Calculated properties

r²SCAN+D3(BJ) run on Al2B2N3P (P3m1) finished: electronic density of states near the Fermi level (within about 0.2 eV) = 0.053 states/eV per atom
DFT-PBEsol run on L10 NiPt (P4/mmm) finished: electronic density of states near the Fermi level (within about 0.2 eV) = 1.494 states/eV per atom, average v_F = 3.143 10⁵ m/s, spin polarization around the Fermi energy = -44.53 %, max. atomic spin moment m_s = 0.691 μB [expt.: Ni0.5Pt0.5 (alloy, Fm-3m): ordered moment 0.28 μB (for Ni, magnetic diffuse neutron scattering)]
DFT-PBEsol run on AlBNAs (Pmm2) finished: electronic density of states near the Fermi level (within about 0.2 eV) = 0.204 states/eV per atom, average v_F = 8.235 10⁵ m/s
LDA (VWN) run on GaCuS2 (P4/mmm), uniaxially strained by -2.4% along [001], zero transverse strain finished: electronic density of states near the Fermi level (within about 0.2 eV) = 0.358 states/eV per atom, average v_F = 7.239 10⁵ m/s
vdW-DF-cx run on CoNi2Ge6 (Immm), on the lattice of CoNi2Si6 finished: electronic density of states near the Fermi level (within about 0.2 eV) = 0.242 states/eV per atom
r²SCAN+rVV10 run on TiNbSnSrO6 (F-43m) finished: electronic density of states near the Fermi level (within about 0.2 eV) = 0.262 states/eV per atom
WC run on V2NbCN2 (Immm) finished: electronic density of states near the Fermi level (within about 0.2 eV) = 0.644 states/eV per atom
DFT-r2SCAN run on Cu2Ni2Co (R3m), biaxially strained by +0.75% in the (0001) plane finished: electronic density of states near the Fermi level (within about 0.2 eV) = 0.808 states/eV per atom, spin polarization around the Fermi energy = -60.30 %, max. atomic spin moment m_s = 1.998 μB, strain energy E_s = 1.614 meV/atom, mean biaxial stress (tension positive) = 3.066 GPa
DFT-PBEsol run on AlGa2InSe6 (R3) (remark: doubtful) finished: electronic density of states near the Fermi level (within about 0.2 eV) = 0.021 states/eV per atom
DFT-r2SCAN run on Al3In (Cmmm) finished: electronic density of states near the Fermi level (within about 0.2 eV) = 0.380 states/eV per atom, average v_F = 12.03 10⁵ m/s
PBE+SOC run on L12 Ga3Sc (Pm-3m), with the lattice vectors of ScAl3 finished: electronic density of states near the Fermi level (within about 0.2 eV) = 0.418 states/eV per atom, average v_F = 6.895 10⁵ m/s
DFT-r2SCAN run on NbWTe4, sheet, +2% biaxial strain in its plane (remark: doubtful: the average over energy may be far from the value at the Fermi level itself, and can even change the other way) finished: electronic density of states near the Fermi level (within about 0.2 eV) = 0.575 states/eV per atom